Calculated properties

formula, space group, system, theory, remark, result, experiment
PtAg4Zn5, P4/mmm, -, r2SCAN, -, V/N 15 Å³/atom, -
LaP3O9, Cc, -, r2SCAN, -, lanthanum 5d occupation number per atom 1.0; centroid of the occupied La 5d PDOS (E_VBM = 0) -3.20 eV; lanthanum 4f occupation number per atom 0.2; centroid of the occupied La 4f PDOS (E_VBM = 0) -1.95 eV; phosphorus 3p occupation number per atom 1.1; centroid of the occupied P 3p PDOS (E_VBM = 0) -5.43 eV, -
GdRu2Al10, Cmcm, -, r2SCAN, -, aluminum 3p occupation number per atom 2.1; barycentre of the filled part of the Al 3p band referenced to the Fermi energy -3.94 eV, -
Zr6MoSb2, P-62m, -, r2SCAN, -, V/N 22 Å³/atom, -
ZrTi2Ga, P2/m, -, r2SCAN, -, E_f -0.3 eV/atom, -
Mg2Ga6Sn, Imm2, -, r2SCAN, -, electric field gradient (EFG) V_zz at tin nuclei 3.71 ×10²¹ V/m²; EFG asymmetry parameter η at the Sn site 0.14, -
cubic ReO3, -, -, r2SCAN, -, unscreened Drude plasma frequency ħω_p 5.88 eV; first (lowest) plasmon energy 2.32 eV; width of the transparent region above the plasmon frequency 0.68 eV; −ε′/ε″ (633 nm) 6.4; α_s (opaque sample) 29 %; daylight transmission at 10 nm thickness 95 %, "plasma energy = 5.5 eV (by Drude analysis of optical data, on a bulk sample)"
BaSi(BO3)2, R-3, -, r2SCAN, -, magnitude of the O quadrupole coupling constant 5.37 MHz; highest pure quadrupole resonance frequency of oxygen 1.44 MHz, -
CuTa2F12, P-1, -, r²SCAN+rVV10 shifted to the HSE06 gap, -, static refractive index n(0) 1.51; electronic dielectric constant 2.28; 589 nm refractive index 1.52; Δn(λ → ∞) 0.029; double refraction for 589 nm light 0.031; Abbe number 90, -
Hf9W4Fe, P6_3/mmc, -, r2SCAN, -, E_f -0.1 eV/atom, -
CrNiAs, P-62m, -, r2SCAN, "metallic, and in good metals electrons carry most of the heat", electronic thermal conductivity at 300 K from the Wiedemann–Franz law (PBEsol) 8.1 W/m·K; K/G 2.04; longitudinal sound velocity v_L 5.48 km/s; transverse wave speed c_T 2.98 km/s; mean sound speed 3.32 km/s; Debye temperature 416 K; minimum lattice thermal conductivity 1.1 W/m·K, -
K3YAc2S6, C2/m, -, r²SCAN+rVV10, -, E_f -2.2 eV/atom, -
ZrV6Ga6, Immm, -, r2SCAN, -, Zr local moment -0.06 μ_B, -
RbK3Os2O6, P-3, 189Os Mössbauer spectrum, r2SCAN, -, Os isomer shift relative to a ¹⁸⁹Ir source -2.64 mm/s, -
YScCu2, P4/mmm, -, r2SCAN, -, electric field gradient (EFG) V_zz at yttrium nuclei -4.09 ×10²¹ V/m²; EFG asymmetry parameter η at the Y site 0.00; electric field gradient (EFG) V_zz at scandium nuclei 1.53 ×10²¹ V/m²; EFG asymmetry parameter η at the Sc site 0.00; magnitude of the Sc quadrupole coupling constant 8.15 MHz; highest pure quadrupole resonance frequency of scandium 1.75 MHz, -
MnTi6S12, C2/m, -, r2SCAN, -, shortest Ti–S bond length 2.39 Å; shortest Mn–S bond length 2.52 Å, -